Simulation summary

According to r2SCAN+rVV10, ordered Tl₂S₀.₅Se₀.₅ [C2/m, #12] (ε_biax = -0.8% in the (010) plane) has a d_max from S to its first coordination shell of 2.947 Å.

According to HSE06, ordered Ta₀.₂Nb₀.₈W [P4/mmm, #123] has a theoretical band gap of 0.0 eV.

According to rev-vdW-DF2, NbS₂ [P6̄m2, #187] (shear strain of +3% between the [112̄0] and [11̄00] directions) has a theoretical band gap of 0.0 eV. In experiments on unstrained NbS2 (phase not stated), the band gap is 0 eV (a metal, no gap).

At the PBEsol level, Fe₂Pt₂Ni₃ [Cmmm, #65] shows a lattice parameter along the a axis of 3.842 Å, a unit-cell parameter b of 17.20 Å, a unit-cell parameter c of 2.592 Å, a calculated density of 13.15 g cm⁻³, a mean nearest-neighbour distance of 2.426 Å and a shortest Pt–X distance (X in the first shell) of 2.524 Å.

According to PBEsol+DMFT, FeNi₃ [P4/mmm, #123] (remark: not the ground state) has a maximum dynamically screened moment of a d shell in the paramagnetic state of 2.514 μ_B and a maximum equal-time d-shell moment of 2.740 μ_B.

At the N12 level, Ru₉Rh [P6̄m2, #187] shows a theoretical band gap of 0.0 eV.

According to PET-OMat-S (machine-learned potential), Y₂Mn₃CoSn₄ [P4̄m2, #115] has a volume of 21 Å^3/atom.

According to SevenNet-0 (machine-learned potential), VW₈ [I4/mmm, #139] has a heat of formation of -0.1 eV/atom.

According to PBEsol+D3(BJ), RbKCdO₂ [I4mm, #107] (+3% (001) biaxial strain, out-of-plane dimension fixed) has a theoretical band gap of 1.6 eV.

According to r2SCAN+D3(BJ), CB₄Cl₆O [R3m, #160] (under 1 GPa) (remark: doubtful) has a hole effective mass mh* harmonically averaged over directions of 5.754 m_0.

According to N12, Y₃CoAl₃Si₂ [P6̄2m, #189] has a volume of 18 Å^3/atom.

According to PBEsol, stillwellite-type BaBPO₅ has a volume of 13 Å^3/atom. When it is measured, the volume is 12.92 Å³/atom (diffraction).

According to WC, Rb2NiF4 [I4/mmm] (spins up-up-down) has a highest spin magnetic moment among all atomic sites of 1.691 μ_B and an energy relative to the FM-initialized state of 0.014 meV per Ni atom.

According to HLE17, AlBNAs [P3m1] (on the lattice of AlBNP) has an average DOS within approximately ±0.4 eV of the Fermi level of 0.179 states/eV per atom.

At the LDA level, NiAl [R3̄m, #166] shows an average DOS within approximately ±0.2 eV of the Fermi level of 0.395 states/eV per atom and a mean Fermi velocity ⟨vF⟩ of 6.380 10⁵ m/s.

At the HSE06 level, Mn2Rh3Sb [P-3m1] shows an average DOS within approximately ±0.2 eV of the Fermi level of 0.218 states/eV per atom, a spin polarisation in the vicinity of the Fermi level of 73.66 % and a highest spin magnetic moment among all atomic sites of 4.187 μ_B.

At the PBEsol level, Pd₂Ni₁₃ [P1̄, #2] shows an average DOS within approximately ±0.4 eV of the Fermi level of 1.493 states/eV per atom, a spin polarisation in the vicinity of the Fermi level of -66.15 % and a highest spin magnetic moment among all atomic sites of 0.695 μ_B.

At the HSE06 level, Hf₅Al₂N₃ [R3̄m, #166] (+1% uniaxial deformation along [112̄0]) shows a theoretical band gap of 0.0 eV.

At the r²SCAN level, Sr₂CaCoS₆ [P2₁/c, #14] shows an elastic Debye temperature θD of 319.6 K.

According to r²SCAN, Fe3Pd4 [C2/m] has a volume of 14 Å^3/atom.

According to LDA, Ru₃Ir₃Co [Cm, #8] (spin-parallel state) has a volume of 13 Å^3/atom.

At the HSE06 level, Sc₂FeAlC [P4/mmm, #123] shows a volume of 15 Å^3/atom.

At the LDA level, Mg₃YLu₂Pd₂Au [Amm2, #38] shows an average DOS within approximately ±0.2 eV of the Fermi level of 0.770 states/eV per atom.

At the PBEsol level, CoRh [P4/nmm, #129] shows an atomic orbital magnetic moment (most magnetic element) of 0.066 μ_B, a Voigt-Reuss-Hill Poisson ratio ν_VRH of 0.267, a polycrystalline longitudinal sound velocity of 6.250 km s⁻¹, a speed of sound (shear waves, polycrystal) of 3.523 km s⁻¹ and an elastic Debye temperature θD of 509.3 K.